compound	symmetry	case	measured	theory	remark	result
CoNi₃Si₄	Pm	substitutional Cu on the Ni site (site 1 of 3), on 1 of 12 sublattice sites	-	rev-vdW-DF2	-	electronic DOS in a window of about ±0.4 eV centered on the Fermi energy 0.286 states/eV per atom
W2MoS5Te	Cm	-	-	PBE0@PBE	-	calculated largest spacing between adjacent energy levels near the Fermi level 2.116 eV; calculated gap between the highest occupied and lowest unoccupied levels 2.116 eV
(010)-oriented titanium dioxide surface	Pnma	9.4-Å-thick slab	bulk TiO2 (anatase, I41/amd): band gap = 3.2 eV	HSE06	-	calculated VBM–CBM gap 4.4 eV
Li2GeSeS2	Cc	-	-	PBE	-	hole effective mass (harmonic mean over directions) 1.362 m0; excess enthalpy over a mechanical mixture of Cc Li₂GeS₃ and Cc Li₂GeSe₃ 10.94 meV/atom
(001)-oriented rock-salt magnesium sulfide surface	Fm3̄m	15.5-Å-thick slab	-	SCAN	-	electron affinity (EA) 2.3 eV
HfTi3Si8	C222	Ge substituting for Si (site 1 of 3), 1 in 16	-	PBEsol	-	substitution energy 0.3 eV
(0001)-oriented ilmenite-type MnNiO₃ surface	R3̄	4.6-Å-thick slab	-	PBE	not the ground state	work function φ 5.2 eV
(100)-oriented MoSi₄W surface	C2/m	7.8-Å-thick slab	-	PBEsol	-	work function φ 4.5 eV
InGaScSb3	I4mm	Hg substituting for In, 1 in 5	-	PBE	-	electronic DOS in a window of about ±0.4 eV centered on the Fermi energy 0.480 states/eV per atom
YGaAl2O6	R3	-	-	PBE	-	V/N 10 Å³ per atom
K4AgAuP2	C2/m	-	-	PET-MAD-S 1.6+D3(BJ) (machine-learned potential)	-	Voigt–Reuss–Hill shear modulus 13.43 GPa; Young's modulus E in the Hill approximation 34.67 GPa; max. Γ phonon freq. (computed cell) 304.9 cm^-1; excess enthalpy over a mechanical mixture of Cmcm K₂AuP and Cmcm K₂AgP -5.432 meV/atom; Poisson's ratio (Voigt–Reuss–Hill average) 0.291; aggregate compressional wave velocity V_P 3.357 km/s
(112̄0)-oriented GaInPSb surface	R3m	6.4-Å-thick slab	-	PBEsol	-	electron affinity (EA) 4.7 eV
MoSeTe	P3m1	2D slab, 4-layer slab	-	HSE06@PBE	-	calculated VBM–CBM gap 1.0 eV
Si2CSn	I-42d	-	-	r2SCAN+D3(BJ)	-	calculated VBM–CBM gap 0.3 eV
GeO₄Si	Pmmm	neutral Si monovacancy (site 1 of 2), supercell of 36 atoms	-	PBEsol	doubtful: the moment doesn't fit the electron count, so bands are partly filled on this k-mesh	total magnetization of the cell 3.86 μB; highest spin magnetic moment among all atomic sites 0.404 μB
HfSnO4	C2/m	-	-	PBEsol	-	E_f -2.7 eV atom⁻¹